Q: What does DFT-PBEsol give for a neutral N interstitial in ScHf3N2 [P-3m1] (36-atom cell)?
A: The electronic DOS in a window of about ±0.4 eV centered on the Fermi energy is 0.601 states/eV per atom.

Task: estimate the DFT (LDA) result for cuprite Cu2O.
Answer: calculated widest DOS gap near the Fermi level E_F 0.598 eV and calculated occupied-unoccupied gap 0.598 eV
In the lab, it shows a band gap of 2.2 eV (cuprite).

Q: What does DFT-r2SCAN give for an Ir-for-Co substitution (next to 4 Mn and 8 Ni) in MnFeCo2Ni4 [P4/mmm, no. 123] (1 out of 8) (remark: doubtful: the cell isn't fully relaxed)?
A: The electronic DOS in a window of about ±0.4 eV centered on the Fermi energy is 0.608 states/eV per atom, the spin polarisation of the electronic states near the Fermi level is -42.00 %, the total spin moment per cell is 50.33 μ_B and the max. atomic spin moment m_s is 3.555 μ_B.

Q: What does MS-B86bl give for Sb substituting for Se (site 2 of 3) in Re2SSe3 [P-1] (1 in 18) (remark: doubtful: it includes the strain energy of another functional's geometry)?
A: The substitution energy E_sub is 1.7 eV.

Task: estimate the DFT-HSE06 result for the neutral Sn vacancy (site 1 of 3) in Sr2AuCu3Sn4 [P-4m2, no. 115] (pure-element reservoirs, 30-atom supercell) (remark: doubtful: it includes the strain energy of another functional's geometry).
Answer: formation energy 1.1 eV

Task: estimate the DFT-r2SCAN result for Ti2Ta2Co4Al5Ni3 [Cm, no. 8].
Answer: electronic DOS in a window of about ±0.4 eV centered on the Fermi energy 0.709 states/eV per atom

Task: estimate the DFT-r2SCAN result for the (001) Y5AuTe4 surface [I4/m, no. 87] (12.1 Å slab).
Answer: E_vac − E_F 3.2 eV

Q: What does DFT-PBEsol give for the (110) CoSn4 surface [Ccce, no. 68] (8.2 Å slab)?
A: The E_vac − E_F is 4.3 eV.

Task: estimate the DFT (LDA) result for the (10-10) surface of Cs2SnCl6 [P-3m1] (18.7 Å film).
Answer: calculated band gap 2.7 eV
When bulk Cs2SnCl6 (Fm-3m) is measured, the optical gap is 4.89 eV (powder, diffuse reflectance).

Q: What does DFT-PBEsol give for a Ge-for-In substitution in Rb2KInF6 [I4/m, no. 87] (1 out of 4)?
A: The calculated widest DOS gap near the Fermi level E_F is 4.285 eV and the calculated occupied-unoccupied gap is 0.212 eV.

Task: estimate the r2SCAN+rVV10+SOC result for an Ag-for-Pd substitution in Pt9Pd2Sb [P4/mmm, no. 123] (1 out of 8) (remark: doubtful: it includes the strain energy of another functional's geometry).
Answer: substitution energy E_sub 0.2 eV

Q: What does DFT-PBEsol give for a Be-for-Ru substitution in B2 TiRu [Pm-3m, no. 221] (1 out of 16)?
A: The lattice constant a is 3.042 angstrom, the avg. dopant–NN distance (8 neighbors) is 2.625 angstrom and the atomic volume change ΔΩ/Ω_0 is -0.458 %.

Q: What does DFT-HSE06 give for the (100) ZrPd2Cu surface [I4/mmm, no. 139] (3.9 Å slab)?
A: The calculated band gap is 0.0 eV.

Q: What does PET-OMat-S (machine-learned potential) give for MoGeSi [P4/mmm, no. 123]?
A: The bulk modulus B_0 is 177 GPa.

Q: What does DFT-r2SCAN give for Se substituting for P (5-fold site) in La2Ir2Pt2P3 [I-4m2] (1 in 12)?
A: The electronic DOS in a window of about ±0.4 eV centered on the Fermi energy is 0.353 states/eV per atom.

Q: What does MS0 give for Ti3VN4 [Cmmm, no. 65]?
A: The calculated band gap is 0.0 eV.